Calculated properties

revPBE predicts that Ta<sub>8</sub>C<sub>5</sub> [R-3m] has an electronic density of states near the Fermi level (within about 0.4 eV) of 0.442 states/eV per atom.
r²SCAN+D3(BJ) predicts that sulphotsumoite (Bi<sub>3</sub>Te<sub>2</sub>S) (remark: doubtful: so small a gap may close between the k-points) has a calculated band-gap energy of 0.1 eV.
GGA-PBEsol gives Ir<sub>2</sub>PdNiSi<sub>4</sub> [Pm] a ⟨d<sub>NN</sub>⟩ (Ir site, 10-fold coordination) of 2.605 Å.
GGA-PBEsol gives Cs<sub>4</sub>LiAgV<sub>2</sub>O<sub>8</sub> [Cm] a V/N of 19 Å³ per atom.
DFT-LDA predicts that B2 YZn (-2% equibiaxial strain in (111)) has a wavenumber of the lowest-lying optical phonon at the Brillouin zone centre (negative if imaginary) of 144.5 1/cm.
GGA-PBE gives Fe3P2O10 [C2/m] (+2% uniaxial strain along [100]) a largest Fe–ligand distance in the first coordination shell of 2.179 Å and a mean transverse strain ε<sub>trans</sub> of -0.399 %.
GGA-PBEsol gives Ta2NbAl9 [Fmmm] an electronic density of states near the Fermi level (within about 0.4 eV) of 0.183 states/eV per atom.
HSE06 hybrid DFT gives FeSi-type RuGe (remark: doubtful: the step to a band edge, which was taken from another method's bands, may not hold here) a calculated band-gap energy of 0.6 eV. When it is measured, the band gap is 0.15 eV (B20 cubic, ceramic, electrical resistivity).